Computed values

| Crystal | Symmetry | System | Method | Remark | Volume [Å3/atom] | measured |
|---|---|---|---|---|---|---|
| CoNi3Si4 | Pm | +1% uniaxial strain along [010] | PBEsol | - | 11.7 | - |
| trigonal Ag2 Br1 Cl1 | P3m1, No. 156 | - | SevenNet-l3i5 (machine-learned potential) | - | 29.7 | - |
| cubic Ag2SiF6 (silver fluosilicate) | Fm-3m, No. 225 | - | MS2 | - | 12.6 | - |
| hexagonal Cr1 Hf1 N2 | P-6m2, No. 187 | - | SevenNet-0 (machine-learned potential) | - | 10.4 | - |
| tetragonal Br6 Cd1 Rb2 Sn1 | P4/mmm, No. 123 | - | PET-OMat-S (machine-learned potential) | - | 37.7 | - |
| cubic Ag1 Sb3 | Pm-3m, No. 221 | - | PBE+D3 | - | 25.4 | - |
| hexagonal HgTe (mercury(II) telluride) | P6_3mc, No. 186 | - | LDA | - | 33.6 | HgTe (F-43m): volume = 33.70 Å³/atom (diffraction) |
| InBAlN3 | Cm | - | PBE | - | 10.9 | - |
| beta-tungsten silicide | - | - | PBE | - | 13.6 | WSi2 (I4/mmm): volume = 13.48 Å³/atom (diffraction) |
| cubic germanium(II) selenide | - | - | CHGNet 0.3.0 (machine-learned potential) | - | 22.7 | GeSe (Pnma): volume = 22.57 Å³/atom (diffraction) |
| Pt2PdGe2 | Amm2 | at 2.5 GPa | r2SCAN | - | 15.8 | - |
| monoclinic Cd1 Mg1 O6 Zn4 | Cm, No. 8 | - | PBEsol | - | 12.4 | - |
| orthorhombic C2 Ge1 O6 | C222, No. 21 | - | MACE-MPA-0 (machine-learned potential) | - | 10.8 | - |
| YScAuGa | P-43m | at 6 GPa | PET-MAD-S 1.6 (machine-learned potential) | - | 19.7 | - |
| tetragonal Pb2ZrTiO6 (lead zirconate titanate 50/50) | P4mm, No. 99 | uniaxial strain ∥ [110]: +1.5% | PET-MAD-S 1.6 (machine-learned potential) | - | 13.8 | - |
| Ba2SbVO6 | Fm-3m | - | PBE | doubtful | 14.8 | - |
| monoclinic Ge1 Hf1 Si7 Ti7 | Pm, No. 6 | under biaxial strain of +4.5% in the (001) plane | r2SCAN | - | 16.2 | - |
| monoclinic Ge4 S1 Se3 | Pm, No. 6 | - | rev-vdW-DF2 | - | 22.9 | - |
| Sr2SO | P4/mmm | - | PET-MAD-S 1.6 (machine-learned potential) | - | 23.1 | - |
| orthorhombic zinc germanium dinitride | Pna2_1, No. 33 | under biaxial strain of -0.5% in the (001) plane | PBE | - | 11.7 | unstrained ZnGeN2 (Pna21): volume = 11.40 Å³/atom (diffraction) |
| orthorhombic InTe (indium(II) telluride) | Pnnm, No. 58 | - | LDA | - | 29.5 | InTe (Fm-3m): volume = 29.22 Å³/atom (diffraction) |
| ψ-Au3In2 | - | under biaxial strain of +2% in the (0001) plane | r2SCAN | - | 21.7 | - |
| tetragonal Mg1 O4 Zn3 | P-4m2, No. 115 | - | rigid-ion Morse (force field) | - | 11.8 | - |
| orthorhombic Co3 P4 Y2 | Ibam, No. 72 | - | PBE | - | 15.1 | - |